r2SCAN run on monoclinic CdZn2S3 (space group Cc, no. 9) finished: lowest optical phonon frequency at Γ (imaginary shown as negative) = 54.77 cm⁻¹, ε_∞ (isotropic average) = 5.482, long-wavelength index of refraction (isotropic average) = 2.341
HISS run on monoclinic Cd2HgZnTe4 (space group Pm, no. 6) finished: volume = 33.1 Å³ per atom
B3PW91 run on tetragonal MgHg4STe4 (space group I-4m2, no. 119), -0.75% biaxial strain in the (001) plane finished: calculated E_g^dir = 0.721 eV
HSE06 run on orthorhombic Nb3MoCo2 (space group Fmm2, no. 42) finished: density of states within about 0.2 eV of the Fermi energy = 0.630 states/eV per atom
OFR2 run on trigonal Mg2Pd3Ga (space group P-3m1, no. 164), on the lattice of Mg2Pd3Sn finished: density of states within about 0.2 eV of the Fermi energy = 0.414 states/eV per atom
vdW-DF3-opt2 run on monoclinic Sr2Ag4AlPbGe2 (space group C2, no. 5) finished: density of states within about 0.4 eV of the Fermi energy = 0.362 states/eV per atom
PBEsol run on orthorhombic CoNi4 (space group Immm, no. 71) finished: bulk modulus B = 234 GPa
evGW@r²SCAN run on tetragonal ZnInGaTe4 (space group I-4, no. 82) finished: calculated energy band gap = 2.21 eV
HSE06 run on orthorhombic Hf2Ta2CN2 (space group Imm2, no. 44) finished: volume = 12.7 Å³ per atom
vdW-DF2 run on monoclinic NiWO4, -3% biaxial strain in the (100) plane (remark: not the ground state) finished: maximum local spin moment = 1.564 μ_B, total energy per atom referenced to zero strain = 17.05 meV per atom, direction-averaged in-plane stress σ_ip (positive for tension) = -7.828 GPa [observed: NiWO4 (P2/c): ordered moment 2.25 μB (for Ni, by neutron diffraction, on a single crystal)]
HSE12s run on trigonal In7Zn2 (space group P-31m, no. 162) (remark: without LO-TO splitting) finished: maximum zone-center phonon frequency (no LO-TO splitting) = 131 cm⁻¹
PBE0 run on tetragonal RbKMgH4 (space group I4mm, no. 107), at 10 GPa finished: calculated energy band gap = 5.66 eV